First-principles data

Compound, Space group, System, Theory, Remark, Result, measured
cristobalite-type BPO4, I-4, -, HSE06 hybrid DFT, -, high-frequency dielectric constant 2.49; index of refraction 1.58; birefringence 0.006; below-gap reflectance 0.050; αel 4.99 Å³ per formula unit, "electronic permittivity 2.7 (tetragonal I-4, single crystal, in the basal plane, 300 K, FTIR reflectivity), refractive index 1.597 (high-cristobalite type, at 589 nm, mean index), size of the birefringence 0.0052 (at 1014 nm)"
Al2SiO, I-42d, -, r2SCAN meta-GGA, -, average phonon frequency 310 1/cm; Debye temperature from the mean phonon frequency 594 K; largest gap in the phonon spectrum 0 1/cm; energy of zero-point lattice vibrations 57.6 meV per atom; specific heat cv at 298 K 0.829 J/g·K, -
CuRuF5 (copper ruthenium fluoride), Imm2, -, PBEsol+U, has imaginary modes; without LO-TO splitting, ω_max(Γ) 610 1/cm, -
Zr2FePtBi2, I-42d, -, r2SCAN meta-GGA, -, high-frequency dielectric constant 20.5; lattice contribution to the static dielectric constant 11.7; index of refraction 4.53; birefringence 0.043; below-gap reflectance 0.408; αel 26.5 Å³ per formula unit, -
B2MgO4, Pbcn, at 300 K, r2SCAN meta-GGA, -, a-axis κph within one 100 nm crystallite 3.4 W/(m·K); lattice contribution to the thermal conductivity along b within one grain of size 100 nm 11 W/(m·K); κL along c in a single 100 nm grain 3.5 W/(m·K), -
AuGaO2, R-3m, -, r2SCAN meta-GGA, -, calculated spin-orbit-corrected direct band-gap energy 1.85 eV, -
Y-Zn-Sn compound YZnSn2, P4/nmm, -, PBEsol + spin-orbit coupling, -, superconducting gap Δ 0.20 meV; relative spread of the superconducting gap 45 %; λL 52 nm; SC coherence length (ξ) 460 nm; electronic heat capacity coefficient renormalised by electron-phonon coupling 6.3 mJ/(K² mol of formula units); total density of states at EF (spin up + spin down) 0.40 per eV per atom, -
K3NaW2O8 (potassium sodium tungsten oxide), C2/c, -, r2SCAN meta-GGA, -, highest phonon frequency ω_max 951 1/cm; average phonon frequency 308 1/cm; Debye temperature from the mean phonon frequency 591 K; largest gap in the phonon spectrum 461 1/cm; energy of zero-point lattice vibrations 57.3 meV per atom; specific heat cv at 298 K 0.440 J/g·K, -
BaAgBi, P63/mmc, -, r2SCAN+rVV10, -, coefficient of thermal expansion (CTE) in the a direction at 300 K 14.6 10⁻⁶/K; axial thermal expansivity (1/b)(db/dT) at 300 K 14.6 10⁻⁶/K; linear thermal expansion coefficient along the c axis at 300 K 14.4 10⁻⁶/K, -
ZnPd3O6 (zinc palladium oxide), Cmmm, -, r2SCAN meta-GGA, -, heat of formation -0.77 eV atom⁻¹, -
AlSiP, R3m, -, HSE06 + spin-orbit coupling, -, intrinsic a-axis conductivity normalised by the relaxation time τ at 900 K 0.00044 ×10¹⁸ per Ω m s; intrinsic σ/τ along c at 900 K 8e-05 ×10¹⁸ per Ω m s, -
MgO6SnTe, P-31c, -, r2SCAN meta-GGA, -, "298 K rms displacement ⟨u_c²⟩^(1/2) of oxygen atoms 0.072 Å; u_rms,⊥c(O, 298 K) 0.067 Å", -